Experimentally, unstrained TiO (Fm-3m) has a volume of 9.11 Å³/atom (diffraction). Within PET-MAD-S 1.6 (machine-learned potential), TiO (titanium monoxide) (P6̄2m) (biaxially strained by -2.4% in the (101̄0) plane) is found to have a cell volume per atom of 9.9 Å³/atom.
Fr₂SnCl₄ (I4/mmm) was studied in PET-MAD-S 1.6 (machine-learned potential), where its cell volume per atom equals 38.4 Å³/atom.